Calculations on Pd<sub>6</sub>Zn<sub>2</sub>P (space group No. 189) with DFT (r2SCAN) yield a volume per atom of 14 A^3/atom.
Calculations on SrCaRhGa (space group No. 160) with r2SCAN+rVV10 yield a volume per atom of 30 A^3/atom.
Calculations on MgAl<sub>2</sub> (space group No. 194) with DFT (r2SCAN) yield a volume per atom of 18 A^3/atom.
As measured, Nd2(HPO3)3·H2O (P21/c) has a volume of 11.80 Å³/atom (diffraction). With DFT (r2SCAN), we obtain for Nd<sub>2</sub>(HPO<sub>3</sub>)<sub>3</sub>·H<sub>2</sub>O (space group No. 14) a volume per atom of 12 A^3/atom.
Calculations on HgSH (space group No. 14) with r2SCAN+rVV10 yield a volume per atom of 20 A^3/atom.
With r2SCAN+rVV10, we obtain for BaSrOTe (space group P4/nmm) a volume per atom of 29 A^3/atom.
Calculations on LaIrSiP (space group No. 129) with DFT (r2SCAN) yield a volume per atom of 20 A^3/atom.
Calculations on C12H8Cl3NO2S (space group P-1) with r2SCAN+rVV10 yield a volume per atom of 12 A^3/atom.
In the lab, TiIr (P4/mmm) shows a volume of 15.21 Å³/atom (diffraction). With DFT (r2SCAN), we obtain for TiIr (space group No. 65) a volume per atom of 15 A^3/atom.
With DFT (r2SCAN), we obtain for YGe<sub>3</sub> (space group No. 63) a volume per atom of 21 A^3/atom.
With r2SCAN+rVV10, we obtain for NaCu2ZrCl8 (space group P-1) a volume per atom of 24 A^3/atom.
Calculations on Ca<sub>3</sub>Cu<sub>2</sub>O<sub>4</sub>Br<sub>2</sub> (space group No. 139) with r2SCAN+U+rVV10 yield a volume per atom of 16 A^3/atom.
Calculations on PbFeO<sub>3</sub> (space group No. 148) with r2SCAN+U yield a volume per atom of 13 A^3/atom.
Calculations on BaZnTi₂O₆ (space group C2/c, no. 15) with DFT (r2SCAN) yield a volume per atom of 15 A^3/atom.
Calculations on Sr2RhAuC (space group P4/mmm) with DFT (r2SCAN) yield a volume per atom of 23 A^3/atom.
With DFT (r2SCAN), we obtain for CoCr<sub>2</sub>SeS<sub>3</sub> (space group No. 44) a volume per atom of 18 A^3/atom.
With r2SCAN+rVV10, we obtain for SrAg<sub>2</sub>InSe<sub>4</sub> (space group No. 121) a volume per atom of 26 A^3/atom.
Calculations on CaPd<sub>9</sub>Sn<sub>2</sub> (space group No. 123) with DFT (r2SCAN) yield a volume per atom of 16 A^3/atom.
Calculations on C<sub>28</sub>H<sub>22</sub>N<sub>4</sub>O<sub>2</sub> (space group No. 2) with r2SCAN+rVV10 yield a volume per atom of 9 A^3/atom.
Calculations on La<sub>2</sub>Pd<sub>3</sub>GaAs<sub>4</sub> (space group No. 115) with DFT (r2SCAN) yield a volume per atom of 20 A^3/atom.
With DFT (r2SCAN), we obtain for Hf<sub>2</sub>Mn<sub>3</sub>Ge (space group No. 166) a volume per atom of 16 A^3/atom.
With DFT (r2SCAN), we obtain for Ti<sub>6</sub>TaNb<sub>2</sub> (space group No. 72) a volume per atom of 18 A^3/atom.
Calculations on Y<sub>5</sub>P<sub>4</sub>O (space group No. 79) with DFT (r2SCAN) yield a volume per atom of 21 A^3/atom.
Calculations on Ti<sub>2</sub>Au<sub>3</sub> (space group No. 129) with DFT (r2SCAN) yield a volume per atom of 17 A^3/atom.
Calculations on CoIr<sub>2</sub> (space group No. 62) with DFT (r2SCAN) yield a volume per atom of 13 A^3/atom.
Experimentally, P4O10 (R3c) has a volume of 14.59 Å³/atom (diffraction). Calculations on hexagonal P4O10 (space group R3c) with r2SCAN+rVV10 yield a volume per atom of 14 A^3/atom.
With r2SCAN+rVV10, we obtain for Rb<sub>5</sub>BiO<sub>4</sub>F<sub>2</sub> (space group No. 38) a volume per atom of 23 A^3/atom.
Calculations on Li<sub>2</sub>PbCdF<sub>8</sub> (space group No. 65) with DFT (r2SCAN) yield a volume per atom of 13 A^3/atom.
Calculations on Ag4BrCl2F (space group Pmn21) with r2SCAN+rVV10 yield a volume per atom of 21 A^3/atom.
With DFT (r2SCAN), we obtain for CaCuIn<sub>3</sub> (space group No. 62) a volume per atom of 23 A^3/atom.
Calculations on La<sub>12</sub>Zn<sub>5</sub>Sn (space group No. 71) with DFT (r2SCAN) yield a volume per atom of 31 A^3/atom.
With DFT (r2SCAN), we obtain for PtAuZn<sub>6</sub> (space group No. 166) a volume per atom of 14 A^3/atom.